Computed values

According to PET-OMAD-S (machine-learned potential), Ir₄Cd [R3̄m, #166] has a compression modulus of 272 GPa.
According to DFT (PBE), Ba₆Sr₆Pb₄S₃O [Fmm2, #42] has an average distance from S to its 6 nearest neighbors of 2.940 Å.
When Al (Fm-3m) is measured, the volume is 16.41 Å³/atom (diffraction). According to LAK, Al [Fm-3m] has a V/N of 15.9 Å^3/atom.
At the DFT (PBEsol) level, the point defect P_S in KLuS₂ [C2/m, #12] (-1.5% biaxial strain in the (101̄0) plane, 1/18 doping) shows a lattice parameter along the a axis of 6.858 Å, a b-axis length of 3.850 Å, a c-axis length of 7.462 Å, a mean dopant-site bond length (CN = 3) of 2.703 Å and a change in average atomic volume of 0.401 %.
At the r2SCAN+D3(BJ)-ATM level, the point defect Bᵢ× in gray As [R3̄m, #166] (32 atoms per supercell, pure elements as reference) (remark: doubtful: it relaxed to a cell whose proportions differ from the given one's by over 8%) shows a ΔEf of 2.55 eV.
At the optB88-vdW level, a sheet of 1T-TiSe2 [P-3m1] (4 layers) shows a D(E) averaged from about 0.2 eV below to about 0.2 eV above EF of 0.258 states/eV per atom.
According to DFT (PBEsol), the point defect P_S (site 1 of 5) in Zn₆S₅Se [P3m1, #156] (doped with 6.67% phosphorus) (remark: doubtful) has a theoretical largest spacing between adjacent energy levels near the Fermi level of 1.576 eV.
At the r2SCAN+rVV10 level, a sheet of Si2CO2 [I-4m2] (1 layer) shows an electron affinity χ of 4.21 eV.
According to DFT (PBE), Nb₂WMo₂ [C2/m, #12] has a D(E) averaged from about 0.2 eV below to about 0.2 eV above EF of 0.544 states/eV per atom.
At the DFT (PBE) level, the point defect V_S× (site 1 of 2) in Nb₂S₂SeTe [P3m1, #156] (24 atoms per supercell, pure elements as reference) (remark: doubtful: it includes the strain energy of another functional's geometry) shows a ΔEf of 2.55 eV.
When SiO2 (alpha, P3121) is measured, the formation enthalpy is -910.94 kJ/mol (298 K). According to PBE+D3, SiO2 [I-4] (remark: doubtful: it includes the strain energy of another functional's geometry) has a ΔHf of -2.61 eV per atom.
According to DFT (PBEsol), Zr₂Fe [I4/mcm, #140] has a ΔHf of -0.18 eV per atom.